Calculated properties

Pb6STe5 (P-3m1), (10-10) surface, 11.7 Å film; vdW-DF-cx; E_vac − E_VBM: 4.71 eV
MgCdHgS3 (Imm2), (010) surface, 10.3 Å film; r2SCAN+rVV10+SOC; electron affinity (EA): 4.28 eV
monoclinic BaCuSi2P3 (P21/m), substitutional La impurity at the Ba site, 1 in every 6 substituted; DFT-PBEsol; theoretical HOMO-LUMO gap: 0.000 eV
trigonal Ho2O3 (holmium(III) oxide) (P-3m1); MACE-MPA-0 (machine-learned potential) (remark: not the ground state); volume: 13.4 Å³/atom; vs lab value: Ho2O3 (Ia-3): volume = 14.80 Å³/atom (diffraction)
Y2CuTe, (010) thin film, ≈11-Å-thick layer, indices in the ordered crystal's lattice basis; DFT (r2SCAN); workfunction: 3.78 eV
tetragonal LaScZn2 (P4/mmm), neutral native Zn interstitial, 32-atom host supercell; DFT (LDA); density of electronic states g(E) within roughly 0.4 eV on either side of the Fermi level: 0.819 states/eV per atom
(101)-oriented tetragonal Mn3Ni2 surface (P4/mmm), thickness t = 10.8 Å; r2SCAN+rVV10 (remark: doubtful: it includes the strain energy of another functional's geometry); surface energy per unit area: 2.29 J m⁻²
cubic MgScNiCu (F-43m), substitutional Zr impurity at the Sc site, 1 in every 8 substituted; hybrid DFT (HSE06); ΔE_sub: 0.20 eV
hexagonal MnAuCu6 (P-6m2); HISS (remark: not the ground state); density of electronic states g(E) within roughly 0.4 eV on either side of the Fermi level: 0.244 states/eV per atom; near-E_F spin polarization: 1.21 %; largest on-site spin moment: 4.519 Bohr magnetons
cubic LiCu3TiTe4 (P-43m), neutral Cu vacancy, 36-atom host supercell; DFT (r2SCAN); mean radial displacement of the defect's first coordination shell (positive outward): 0.010 Å; displacement d_max of the most displaced host atom: 0.079 Å
monoclinic In3AlN2As2 (Pm); DFT (r2SCAN); density of electronic states g(E) within roughly 0.4 eV on either side of the Fermi level: 0.093 states/eV per atom
LuScS2Br2, neutral Lu-on-Sc antisite in a sheet, 36-atom cell, from the pure elements; BEEF-vdW (remark: doubtful: it includes the strain energy of another functional's geometry); E_f: -0.36 eV
tetragonal YSc5N6 (P4/mmm); revPBE0; theoretical largest gap near E_F: 1.627 eV; theoretical HOMO-LUMO gap: 1.627 eV
Hf3Zr3TaN8 (R-3m), neutral Zr vacancy, 30-atom cell; hybrid DFT (HSE06); density of electronic states g(E) within roughly 0.4 eV on either side of the Fermi level: 0.163 states/eV per atom
(100)-oriented tetragonal dichromium boride surface, thickness t = 7.6 Å; PET-OMat-S (machine-learned potential); surface energy per unit area: 4.12 J m⁻²
Rh2Pd (I4/mmm), Ru substituting for Rh, 1 in 18; DFT (r2SCAN); density of electronic states g(E) within roughly 0.4 eV on either side of the Fermi level: 1.525 states/eV per atom
orthorhombic WMn2Si (Cmmm); HSEsol; G_Hill: 193.6 GPa; polycrystalline Young's modulus (Hill): 482.3 GPa; C11: 546.1 GPa; C12: 213.6 GPa; C13: 178.8 GPa; C33: 608.8 GPa
orthorhombic Na3BaSr2AsSb2 (Amm2); MS0; electron band mass: 0.31 m0
tetragonal Ca2CoNiN2 (P42/mnm), substitutional C impurity at the N site, 1 in every 8 substituted; DFT-PBEsol; ΔE_sub: 2.13 eV
(100)-oriented monoclinic Pb5CdS6 surface (C2/m), thickness t = 10.1 Å; hybrid DFT (HSE06); theoretical energy gap: 1.56 eV
(10-10)-oriented 2H-silver aluminate surface, thickness t = 12.5 Å; DFT (r2SCAN); E_vac − E_VBM: 5.36 eV
monoclinic BaMgSiS4 (P21/m), neutral native S interstitial, 28-atom host supercell; hybrid DFT (HSE06); theoretical largest gap near E_F: 3.912 eV; theoretical HOMO-LUMO gap: 3.912 eV
monoclinic MgWO4 (magnesium tungstate) (C2/c), freestanding sheet, 1-layer; PET-OMat-S+D3(BJ) (machine-learned potential); cleavage energy E_cl: 0.40 J m⁻²
trigonal Li2CuAs (P-3m1), neutral Cu vacancy, 32-atom host supercell; hybrid DFT (HSE06); density of electronic states g(E) within roughly 0.4 eV on either side of the Fermi level: 0.087 states/eV per atom
orthorhombic SrGeOSe2 (P212121); DFT-PBEsol; bulk modulus B: 22 GPa
Bi4Sb2Se4Te5 (P1), P substituting for Sb (next to 4 Se and 2 Te), 1 in 4; DFT (LDA); ΔE_sub: 0.76 eV
InGaSb2 (C222), neutral Ga vacancy (site 1 of 2), 36-atom cell; DFT (r2SCAN); mean radial displacement of the defect's first coordination shell (positive outward): 0.130 Å; displacement d_max of the most displaced host atom: 0.258 Å
Ca8PdAu5 (I-4); DFT-PBEsol; density of electronic states g(E) within roughly 0.4 eV on either side of the Fermi level: 0.513 states/eV per atom
monoclinic Sc2V2O7 (C2/m); HISS; magnetic moment per atom: 0.18 μ_B/atom
(001)-oriented triclinic VGa2Al8 surface (P-1), thickness t = 13.9 Å; DFT (LDA); density of electronic states g(E) within roughly 0.2 eV on either side of the Fermi level: 0.561 states/eV per atom
orthorhombic Mg5Y3 (Cmmm), substitutional Ca impurity at the Mg site (site 3 of 3), 1 in every 20 substituted; r2SCAN+SOC (remark: doubtful: it includes the strain energy of another functional's geometry); ΔE_sub: 0.79 eV
tetragonal Sr2PdAg (P4/mmm); PET-OMAD-S (machine-learned potential); G_Hill: 19.27 GPa; polycrystalline Young's modulus (Hill): 49.64 GPa; C11: 65.46 GPa; C12: 26.43 GPa; C13: 26.02 GPa; C33: 63.63 GPa